## SnAu2SrS4 (I222), (100) slab, 9.7 Å film
r²SCAN results
E_vac − E_VBM: 5.8 eV

## Zr3Co2Ga4 (P-6), Ir substituting for Co (next to 3 Ga and 6 Zr), 1 in 6
r²SCAN results
remark: doubtful: two programs disagree under PBEsol
electronic DOS in a window of about ±0.4 eV centered on the Fermi energy: 0.473 states/eV per atom

## AgLaBaO4 (I4mm)
SevenNet-l3i5 (machine-learned potential) results
volume per atom: 16 Å3/atom

## SrPt2O6 (P-31m), neutral Pt vacancy, 27-atom cell
r²SCAN results
electronic DOS in a window of about ±0.4 eV centered on the Fermi energy: 0.817 states/eV per atom

## rhombohedral LaAlO3 (R-3c), Er substituting for La, 1 in 8
HSE06 results
remark: doubtful
theoretical largest Eg near the Fermi energy: 5.050 eV
measured: undoped LaAlO3 (R-3c): band gap 5.6 eV (single crystal, optical measurement)

## W2Nb2S5Te3 (P3m1), neutral Te on the S site (Te_S) (site 5 of 5), 36-atom cell, from the pure elements
PET-OMat-S (machine-learned potential) results
remark: doubtful: it includes the strain energy of another functional's geometry
E_f: 1.0 eV

## AlCrZrC (P-6m2), neutral Al monovacancy (V_Al) (18-fold site), 32-atom cell, from the pure elements
r²SCAN results
E_f: 1.9 eV

## GaIn6ScN8 (C2/m), neutral In monovacancy (V_In) (site 2 of 3), 32-atom cell, from the pure elements
PBEsol results
E_f: 4.4 eV

## AgAuZrHf (P4mm)
r²SCAN results
formation enthalpy: -0.4 eV/atom

## Ti2MnS4 (C2/m)
PET-OMat-S (machine-learned potential) results
remark: without LO-TO splitting
highest-frequency Γ mode without LO–TO splitting: 359 1/cm

## Li2CoSnS4 (Pc), Na substituting for Li (site 2 of 2), 1 in 8
r2SCAN+rVV10 results
total magnetic moment per cell: 12 Bohr magnetons
maximum atom-resolved spin moment: 2.413 Bohr magnetons

## Cu3Ir (P63/mmc), neutral interstitial C (C_i), 24-atom cell, Cu-rich
r2SCAN+SOC results
E_f: 0.7 eV